| Formula | Space group | Case | Functional | Result | lab value |
|---|---|---|---|---|---|
| monoclinic RuNiSi2 | P21, No. 4 | uniaxially strained by +2% along [010] | r2SCAN meta-GGA | lattice constant a 4.531 Å; lattice constant b 4.705 Å; cell length c 4.538 Å; mass per unit volume 7.412 g cm⁻³; avg. NN distance rNN 2.360 Å; min. Ni–1NN distance 2.340 Å | - |
| monoclinic Bi2SbGaTe6 | Cm, No. 8 | (100) plane strained biaxially by -1.5% | rev-vdW-DF2 | lattice constant a 20.87 Å; lattice constant b 4.223 Å; cell length c 7.377 Å; mass per unit volume 7.099 g cm⁻³; avg. NN distance rNN 2.944 Å; min. Sb–1NN distance 2.952 Å | - |
| pre-perovskite PbTiO3 | I4/m, No. 87 | uniaxially strained by +2% along [001] | DFT (PBE) | lattice constant a 12.58 Å; cell length c 3.870 Å; mass per unit volume 6.571 g cm⁻³; avg. NN distance rNN 1.931 Å; min. Ti–1NN distance 1.775 Å; longest Ti–neighbour distance in the first coordination sphere 1.993 Å | unstrained PbTiO3 (tetragonal, P4mm): density 7.999 g/cm³ (single crystal); unstrained PbTiO3 (I4/m): a = 12.385, c = 3.82 Å (293 K, diffraction) |
| cubic CuIn2O4 | Fd-3m, No. 227 | - | r2SCAN meta-GGA | lattice constant a 8.923 Å; mass per unit volume 6.678 g cm⁻³; avg. NN distance rNN 2.068 Å | - |
| hexagonal ZrN | P63/mmc, No. 194 | uniaxially strained by +1% along [0001] | DFT (PBEsol) | lattice constant a 3.157 Å; cell length c 5.492 Å; mass per unit volume 7.374 g cm⁻³; avg. NN distance rNN 2.282 Å; min. N–1NN distance 2.282 Å; longest N–neighbour distance in the first coordination sphere 2.282 Å | unstrained ZrN (cubic, Fm-3m): density 7.3 g/cm³ (293 K) |
| Mg3H4O5 | P-3m1 | -1% uniaxial strain along [1-100] | r²SCAN+D3(BJ) | lattice constant a 3.042 Å; cell length c 11.84 Å; mass per unit volume 2.729 g cm⁻³; avg. NN distance rNN 1.329 Å; min. Mg–1NN distance 2.047 Å; longest Mg–neighbour distance in the first coordination sphere 2.141 Å | - |
| monoclinic ZrS2 | P21/c, No. 14 | (010) plane strained biaxially by +1.6% | DFT (PBEsol) | lattice constant a 6.130 Å; lattice constant b 6.260 Å; cell length c 6.394 Å; mass per unit volume 4.260 g cm⁻³; avg. NN distance rNN 2.513 Å; min. S–1NN distance 2.456 Å | unstrained ZrS2 (P-3m1): density 3.81 g/cm³ |
| orthorhombic SiCO4 | Cmmm, No. 65 | at 1 GPa | PBE+D3(BJ) | lattice constant a 6.022 Å; lattice constant b 6.297 Å; cell length c 2.410 Å; mass per unit volume 3.782 g cm⁻³; avg. NN distance rNN 1.623 Å; min. Si–1NN distance 1.669 Å | - |